Resistivity at 300 K: calculated and measured

eta-MgZn2
- expt.: 26.6 μΩ cm (298 K)
- expt.: 18.975 μΩ cm (polycrystal, 313 K, electrical conductivity, deformed sample)
- expt.: 15.9 μΩ cm
- calculated, r2SCAN: 12 μΩ cm
- calculated, phonons alone in r²SCAN, at 300 K: 11.8 μΩ cm

YbZnSn (P63mc)
- expt.: 440 μΩ cm (300 K)
- calculated, r2SCAN: 17.93 μΩ cm

rock-salt LuBi (Fm-3m)
- expt.: 21.6 μΩ cm (single crystal, 300 K, four-probe)
- calculated, r2SCAN: 25.5 μΩ cm
- calculated, PBEsol: 20.25 μΩ cm

A15 W3Si (Pm-3n)
- expt.: 93 μΩ cm (293 K)
- calculated, PBEsol + spin-orbit coupling: 16 μΩ cm
- calculated, r2SCAN: 14 μΩ cm

LaI2 (I4/mmm)
- expt.: 60 μΩ cm (298 K)
- expt.: 64 μΩ cm (polycrystal, 298 K, AC potential drop)
- calculated, r2SCAN: 65.87 μΩ cm

Mg2Cu (Fddd)
- expt.: 11.9 μΩ cm (298 K, printed as conductivity)
- expt.: 11.94 μΩ cm (298 K, alloy with 43.3 wt% Mg)
- calculated, r2SCAN: 6.4 μΩ cm

Co2FeGa (Fm-3m)
- expt.: 20 μΩ cm (polycrystal, 295 K, DC four-terminal)
- calculated, PBEsol: 6.1 μΩ cm
- calculated, phonons alone in PBEsol, with the spins held in order, at 300 K: 6.09 μΩ cm

rock-salt TiC (Fm-3m)
- expt.: 68 μΩ cm (295 K, handbook value)
- calculated, r2SCAN: 11.82 μΩ cm
- calculated, PBEsol: 12.45 μΩ cm
- calculated, phonons alone in r²SCAN, at 300 K: 11.7 μΩ cm